DFT results

rhombohedral indium gallium zinc oxide in R3m (uniaxial strain ∥ [11-20]: -4.5%, transverse dimensions constant) was studied in DFT-r2SCAN, where its static dielectric constant ε0 equals 10.
IrSiGe in Pmn21 was studied in HSE12s, where its average DOS within approximately ±0.4 eV of the Fermi level equals 0.268 states/eV per atom and its E_mix (ref. IrGe2 and IrSi2, both Pnnm) equals -9.410 meV per atom.
15R-carborundum was studied in non-SCC DFTB (tight binding), where its mean atomic volume equals 11 Å3/atom. As measured, SiC (P3m1) has a volume of 10.34 Å³/atom (diffraction).
rhombohedral ordered Cd0.25Zn0.75S0.5Te0.5 in R3m was studied in DFT-PBEsol, where its mean atomic volume equals 25 Å3/atom.
trigonal YScInN3 in P3m1 was studied in PET-OMAD-S (machine-learned potential), where its E_form equals -1.2 eV/atom.
Within DFT-r2SCAN, orthorhombic zinc orthosilicate in Cmc21 is found to have a directionally averaged hole effective mass (harmonic mean) of 1.114 mₑ and a maximum zone-centre vibrational frequency of the computational cell of 827.1 cm⁻¹.
Within DFT-HSE06, tetragonal Mo3W2Al in P4/mmm is found to have an average DOS within approximately ±0.2 eV of the Fermi level of 0.797 states/eV per atom.
tetragonal Sc2RhZn in P4/mmm was studied in vdW-DF3-opt1 (remark: doubtful), where its Fermi velocity averaged over the Fermi surface equals 3.447 10⁵ m/s.
Within SCAN0, triclinic RbSbCl3F in P1 is found to have a calculated energy gap of 5.3 eV.
Within LDA+SOC, trigonal Cs2AgIrCl6 in P-3m1 is found to have a directionally averaged hole effective mass (harmonic mean) of 4.518 mₑ.
Within DD-r2SCANH, orthorhombic aluminum orthoniobate in Cmmm ((100) plane strained biaxially by +1%) is found to have a calculated energy gap of 3.7 eV.
D022 VNi3 (applied [100]–[001] shear of +2.25%) was studied in MEAM (force field), where its E_strain equals 1.987 meV per atom and its τ equals 2.360 GPa.
Within DFT (LDA), hexagonal Y2CS in P63/mmc is found to have a mean atomic volume of 18 Å3/atom.
Within DFT-PBEsol, cubic NaRa2O6Br in Fm-3m is found to have a frequency of the lowest Γ-point optical mode (negative values denote imaginary frequencies) of 91.37 cm⁻¹.
trigonal Hf2ZrSe2Te4 in P3m1 (under uniaxial strain of +1.6% in the [11-20] direction) was studied in DFT-r2SCAN, where its calculated energy gap equals 0.0 eV.
Within DFT-HSE06, orthorhombic aluminium tetraoxycarbide in Cmc21 (under uniaxial strain of +1.5% in the [001] direction) is found to have a calculated minimum direct energy gap of 5.231 eV, an E_strain of 1.463 meV per atom and a uniaxial stress (+ tensile, − compressive) of 2.553 GPa.
Within DFT-PBEsol, trigonal MgHg2Zn3Se6 in P3m1 is found to have a mean atomic volume of 25 Å3/atom.
monoclinic ordered CdSi0.5Ge0.5PBi in C2 was studied in PET-OMat-S (machine-learned potential), where its mean atomic volume equals 28 Å3/atom.
Within optB88-vdW, cubic ZrCoZnIn in F-43m is found to have an average DOS within approximately ±0.4 eV of the Fermi level of 0.567 states/eV per atom.
Within DFT-PBEsol, triclinic In3Au6BiSb2 in P1 is found to have a mean atomic volume of 22 Å3/atom.
Within PET-OMAD-S (machine-learned potential), InB4PAs4 in I-4 is found to have a GH of 81.33 GPa, a polycrystalline Young's modulus (Hill) of 197.8 GPa, an elastic modulus C11 of 205.6 GPa, an elastic modulus C12 of 63.30 GPa, an elastic modulus C13 of 75.65 GPa and an elastic modulus C33 of 206.2 GPa.
Within DFT-r2SCAN, trigonal Ga2AlNP2 in P3m1 ((0001) plane strained biaxially by +2%) (remark: without LO-TO splitting) is found to have a highest Γ-point phonon frequency of 695 cm⁻¹.
tetragonal Sc2IrPd in P4/mmm was studied in DFT-r2SCAN (remark: doubtful: differences from other cells or methods may come from unequal k-meshes, smearings or other settings; without LO-TO splitting), where its highest Γ-point phonon frequency equals 299 cm⁻¹.
ScHf2N in Cmmm was studied in DFT-PBEsol, where its compression modulus equals 123 GPa.